CaFe2O4-type magnesium aluminum oxide by first-order quasi-harmonic phonons in HSE06 (with r²SCAN's k-mesh correction) => mean atomic volume at 300 K from the HSE06 hybrid functional with lattice vibrations included 8.64 Å^3/atom, absolute ratio of negative- to positive-Grüneisen mode contributions to thermal expansion at 300 K (HSE06) 0.00 % [measured: MgAl2O4 (Fd-3m): volume 9.42 Å³/atom (diffraction)]